Compound; Symmetry; System; experimental value; Theory; Remark; Result
AlGaS2Te; Cc; -; -; r2SCAN+D4; -; "highest zone-centre vibration of the computed cell 450.1 cm⁻¹; energy of mixing from Ga2S2Te and Al2S2Te in the I41md structure 0.861 meV/atom"
MgCu4In; F-43m; -; -; rVV10; -; energy of formation -0.09 eV/atom
TiIr2Zn; P4/mmm; -; -; r2SCAN+SOC; -; density of states within about 0.2 eV of the Fermi level 0.120 states/eV per atom
Co2In3; P-3m1; -; -; HSE06 hybrid DFT; "doubtful; without LO-TO splitting"; top optical phonon 187 cm-1
Hf3ZrGa2C2; P3m1; -; -; GGA-PBEsol; -; phonon-limited resistivity at 300 K 19.0 μΩ cm
ScPtAs; F-43m; -; -; GGA-PBEsol; without LO-TO splitting; top optical phonon 245 cm-1
CuScS2; I-42d; +3.38% shear strain between [001] and [110]; unstrained CuScS2 (P3m1): smallest direct gap = 2.3 eV (optical absorption); GAM; -; calculated smallest direct gap 1.532 eV
TiFe3CoAu; R3m; -; -; MACE-MPA-0 (machine-learned potential); -; "shear modulus (Hill average) 73.86 GPa; Young's modulus (Hill average) 193.2 GPa; highest zone-centre vibration of the computed cell 242.6 cm⁻¹; energy of mixing from TiCo4Au and TiFe4Au in the F-43m structure -16.78 meV/atom; Poisson's ratio (Hill average) 0.307; longitudinal speed of sound in a polycrystal 5.185 km/s"
Ba2AuAs; Fm-3m; on the lattice of Ba2AuSb; -; DFT-LDA; -; calculated band gap 0.52 eV
TlGeSbCl6; P312; -; -; GGA-PBEsol; -; calculated smallest direct gap 2.307 eV
YTiB4; Pmmm; -; -; DFT-LDA; -; "density of states within about 0.4 eV of the Fermi level 0.244 states/eV per atom; energy of mixing from YB2 and TiB2 in the P6/mmm structure 96.77 meV/atom"
NbAuZn; Cmcm; -; -; MACE-MPA-0 (machine-learned potential); doubtful: it relaxed to a cell whose proportions differ from the given one's by over 8%; volume 17.1 Å³/atom
Sn3Ge3Se2Te4; Cm; at 1.5 GPa; -; rVV10; without LO-TO splitting; top optical phonon 161 cm-1
HgPbF6; R-3; -; -; DD-r2SCANH; -; calculated smallest direct gap 5.167 eV
Y2SnGe; Pm; -; -; r2SCAN+D3(BJ); -; "density of states within about 0.4 eV of the Fermi level 0.479 states/eV per atom; energy of mixing from YSn and YGe in the Cmcm structure 29.04 meV/atom"
LuIn2Ga2N5; Imm2; -; -; DFT-LDA; -; mean electron mass 0.13 m_e